DFT results

Q: What does r2SCAN meta-GGA give for SiP₂O₇ (P6₃/m, no. 176)?
A: The enthalpy of formation is -2.50 eV atom⁻¹.

Task: estimate the r2SCANh result for Zr4Mo7TeO32 (P1).
Answer: enthalpy of formation -2.40 eV atom⁻¹

Experiment gives ZrPd (Cm) a formation enthalpy of -122.6 kJ/mol (high-temperature mixing calorimetry at 1400 K).
Q: What does r2SCAN meta-GGA give for B2 ZrPd?
A: The enthalpy of formation is -0.58 eV atom⁻¹.

Task: estimate the r2SCAN meta-GGA result for NdBi₂TiNbO₉ (P2₁, no. 4).
Answer: enthalpy of formation -2.65 eV atom⁻¹

Task: estimate the r2SCAN meta-GGA result for Zr₂CoCuSn₂ (P3m1, no. 156).
Answer: enthalpy of formation -0.47 eV atom⁻¹

Task: estimate the r2SCAN+rVV10 result for γ-Sr₂GeSe₄.
Answer: enthalpy of formation -1.51 eV atom⁻¹

Q: What does r2SCAN+U give for Cu₇Mn₁₁O₂₄ (P1, no. 1)?
A: The enthalpy of formation is -1.59 eV atom⁻¹.

Task: estimate the HSE06+D3 result for Na2CdSnS4 (I-4).
Answer: enthalpy of formation -0.92 eV atom⁻¹

Task: estimate the HSE06 hybrid DFT result for AlSiTe (R-3m).
Answer: enthalpy of formation -0.33 eV atom⁻¹

Task: estimate the r2SCAN meta-GGA result for RbZnScSe3 (Cmcm).
Answer: enthalpy of formation -1.54 eV atom⁻¹

Q: What does r2SCAN meta-GGA give for ScZr₄N₄ (C2/m, no. 12)?
A: The enthalpy of formation is -1.81 eV atom⁻¹.

Q: What does r2SCAN meta-GGA give for Y₄Sb₃Se (R-3m, no. 166)?
A: The enthalpy of formation is -1.56 eV atom⁻¹.

Task: estimate the r2SCAN meta-GGA result for SrLu₂S₄ (Pnma, no. 62).
Answer: enthalpy of formation -2.40 eV atom⁻¹

Task: estimate the r2SCAN meta-GGA result for Mn₂Fe (I4/mmm, no. 139).
Answer: enthalpy of formation 0.08 eV atom⁻¹

Q: What does r2SCAN meta-GGA give for Co₂Pd₃ (R-3m, no. 166)?
A: The enthalpy of formation is 0.06 eV atom⁻¹.

Task: estimate the r2SCAN+rVV10 result for Y5GeTe5 (C2/m).
Answer: enthalpy of formation -1.60 eV atom⁻¹

Task: estimate the r2SCAN meta-GGA result for BiWSbO₆ (C2, no. 5).
Answer: enthalpy of formation -1.82 eV atom⁻¹

Task: estimate the r2SCAN meta-GGA result for HoPtSn (P-62m).
Answer: enthalpy of formation -1.19 eV atom⁻¹

Q: What does r2SCAN meta-GGA give for Tl (Fm-3m)?
A: The enthalpy of formation is 0.02 eV atom⁻¹.

Task: estimate the r2SCAN meta-GGA result for Gd₃GaO (Pnma, no. 62).
Answer: enthalpy of formation -1.54 eV atom⁻¹

Task: estimate the r2SCAN meta-GGA result for high-pressure orthorhombic FeP₄.
Answer: enthalpy of formation -0.33 eV atom⁻¹

Task: estimate the DFT (PBEsol) result for LaMoO₄ (I4₁/a, no. 88).
Answer: enthalpy of formation -2.66 eV atom⁻¹

Task: estimate the r2SCAN meta-GGA result for MgCd₂Se₂S (Cmc2₁, no. 36).
Answer: enthalpy of formation -1.03 eV atom⁻¹

Task: estimate the r2SCAN+rVV10 result for LiTi₂Cl₆ (P-31m, no. 162).
Answer: enthalpy of formation -2.01 eV atom⁻¹